First-principles data

HSE06@PBE predicts that In2SeS in P-3m1 has a calculated VBM–CBM gap of 1.2 eV.

BLYP gives the (110) surface of B2 AlRu in Pm-3m (10.5 Å film) a calculated VBM–CBM gap of 0.0 eV. In experiments on bulk AlRu (Pm-3m), the band gap is 0 eV (metallic, no gap).